{"formula": "HgZnSe2", "sg": "R3m", "xc": "PBEsol+D3(BJ)", "lowest optical phonon at the zone centre (negative if imaginary) [cm⁻¹]": 24.72}
{"formula": "antifluorite Li2O", "case": "under biaxial strain of -1% in the (111) plane", "xc": "DFT-PBE", "lowest optical phonon at the zone centre (negative if imaginary) [cm⁻¹]": 419.5}
{"formula": "MgZnO2", "sg": "Pmn21", "case": "-2% uniaxial strain along [010]", "xc": "DFT-PBE", "lowest optical phonon at the zone centre (negative if imaginary) [cm⁻¹]": 110.0}
{"formula": "rhombohedral SnSi3", "sg": "#160", "case": "+3% strain along the [0001] axis, no transverse cell relaxation", "xc": "GFN1-xTB (tight binding)", "lowest optical phonon at the zone centre (negative if imaginary) [cm⁻¹]": 66.68}
{"formula": "cubic Ti2MoNi", "sg": "#225", "xc": "DFT-PBEsol", "lowest optical phonon at the zone centre (negative if imaginary) [cm⁻¹]": 208.4}
{"formula": "paraelectric LiTaO3", "xc": "SevenNet-l3i5 (machine-learned potential)", "lowest optical phonon at the zone centre (negative if imaginary) [cm⁻¹]": -149.0}
{"formula": "hexagonal ZrWO2", "sg": "#174", "xc": "PET-OMat-S (machine-learned potential)", "lowest optical phonon at the zone centre (negative if imaginary) [cm⁻¹]": -117.0}
{"formula": "orthorhombic Ga3PAs2", "sg": "#44", "case": "[001] axis strained uniaxially by -2.25%", "xc": "DFT-r2SCAN", "lowest optical phonon at the zone centre (negative if imaginary) [cm⁻¹]": 84.09}
{"formula": "rhombohedral TiNbC2", "sg": "#166", "xc": "SevenNet-l3i5 (machine-learned potential)", "lowest optical phonon at the zone centre (negative if imaginary) [cm⁻¹]": 162.9}
{"formula": "trigonal Al2PAs", "sg": "#156", "case": "under biaxial strain of +1.2% in the (0001) plane", "xc": "DFT-PBE", "lowest optical phonon at the zone centre (negative if imaginary) [cm⁻¹]": 88.58, "mean electronic relative permittivity": 8.866}
{"formula": "tetragonal CoCuAl2", "sg": "#123", "xc": "DFT-PBEsol", "lowest optical phonon at the zone centre (negative if imaginary) [cm⁻¹]": 107.1}
{"formula": "4H-SiC", "case": "+1.5% biaxial (0001) strain at constant perpendicular cell length", "xc": "non-SCC DFTB (tight binding)", "lowest optical phonon at the zone centre (negative if imaginary) [cm⁻¹]": 195.7}
{"formula": "cubic Cs2SnBr6", "case": "fixed Cs2SnCl6 cell", "xc": "DFT-r2SCAN", "lowest optical phonon at the zone centre (negative if imaginary) [cm⁻¹]": 47.67}
{"formula": "Ge3As4", "sg": "I-43d", "case": "+0.8% biaxial strain in the (001) plane", "xc": "SevenNet-l3i5+D3(BJ) (machine-learned potential)", "lowest optical phonon at the zone centre (negative if imaginary) [cm⁻¹]": 23.13}
{"formula": "trigonal YScAlN3", "sg": "#156", "xc": "DFT-PBE", "lowest optical phonon at the zone centre (negative if imaginary) [cm⁻¹]": 139.3, "mean electronic relative permittivity": 9.364, "long-wavelength refractive index (mean over directions)": 3.060}
{"formula": "trigonal MgGeN2", "sg": "#156", "case": "under biaxial strain of +1% in the (0001) plane", "xc": "PET-MAD-S 1.6 (machine-learned potential)", "lowest optical phonon at the zone centre (negative if imaginary) [cm⁻¹]": 174.6}
{"formula": "rhombohedral LiSbS2", "sg": "#160", "xc": "PET-MAD-S 1.6 (machine-learned potential)", "lowest optical phonon at the zone centre (negative if imaginary) [cm⁻¹]": 105.7}
{"formula": "tetragonal Co2NiSi6", "sg": "#139", "case": "+2% strain along the [100] axis, no transverse cell relaxation", "xc": "DFT-PBE", "lowest optical phonon at the zone centre (negative if imaginary) [cm⁻¹]": 132.8}
{"formula": "trigonal GePb2C2Sn", "sg": "#156", "xc": "PET-MAD-S 1.6 (machine-learned potential)", "lowest optical phonon at the zone centre (negative if imaginary) [cm⁻¹]": 32.17}
{"formula": "polar orthorhombic HfO2", "sg": "#29", "case": "[100] axis strained uniaxially by +1.6%", "xc": "DFT-PBEsol", "lowest optical phonon at the zone centre (negative if imaginary) [cm⁻¹]": 118.8}
{"formula": "monoclinic CuCdZn2O4", "sg": "#6", "xc": "MACE-MPA-0 (machine-learned potential)", "lowest optical phonon at the zone centre (negative if imaginary) [cm⁻¹]": 62.01}
{"formula": "TiZrN2", "sg": "P4/mmm", "case": "at 2 GPa", "xc": "DFT-PBE", "lowest optical phonon at the zone centre (negative if imaginary) [cm⁻¹]": 218.9}
{"formula": "rhombohedral NaAsSe2", "sg": "#166", "xc": "PET-OMat-S (machine-learned potential)", "lowest optical phonon at the zone centre (negative if imaginary) [cm⁻¹]": 61.61}
{"formula": "tetragonal Ba6N2PSb", "sg": "#123", "xc": "PET-OMat-S (machine-learned potential)", "lowest optical phonon at the zone centre (negative if imaginary) [cm⁻¹]": -130.7}
{"formula": "trigonal In3Al3PAs5", "sg": "#156", "xc": "PET-OMat-S (machine-learned potential)", "lowest optical phonon at the zone centre (negative if imaginary) [cm⁻¹]": 32.73}
{"formula": "rhombohedral MgCdSe2", "sg": "#160", "case": "under biaxial strain of -0.5% in the (10-10) plane", "xc": "DFT-PBE", "lowest optical phonon at the zone centre (negative if imaginary) [cm⁻¹]": 43.76}
{"formula": "GeSe", "case": "sheet, +4.8% uniaxial strain along a shortest lattice vector", "xc": "optB86b-vdW", "lowest optical phonon at the zone centre (negative if imaginary) [cm⁻¹]": -42.22}
{"formula": "orthorhombic Si2GeSn", "sg": "#25", "case": "under biaxial strain of +3% in the (001) plane", "xc": "DFT (LDA)", "lowest optical phonon at the zone centre (negative if imaginary) [cm⁻¹]": 79.73}
{"formula": "Ga2SbBr", "sg": "R-3m", "xc": "DFT-PBE", "lowest optical phonon at the zone centre (negative if imaginary) [cm⁻¹]": -67.16}
{"formula": "gray selenium (Se)", "case": "shear strain of +2.25% between the [1-100] and [0001] directions", "xc": "DFT (LDA)", "lowest optical phonon at the zone centre (negative if imaginary) [cm⁻¹]": 132.1}
{"formula": "matlockite-type SrFCl", "sg": "P4/nmm", "measured": "electronic permittivity = 2.645 (along c), refractive index = 1.63 (at 589 nm, along c, grain immersion in white light)", "xc": "DFT-PBE", "lowest optical phonon at the zone centre (negative if imaginary) [cm⁻¹]": 98.86, "mean electronic relative permittivity": 2.863, "long-wavelength refractive index (mean over directions)": 1.692, "birefringence (extraordinary less ordinary index)": -0.018}
{"formula": "orthorhombic PtAs2", "sg": "#58", "xc": "DFT-PBE", "lowest optical phonon at the zone centre (negative if imaginary) [cm⁻¹]": 93.41}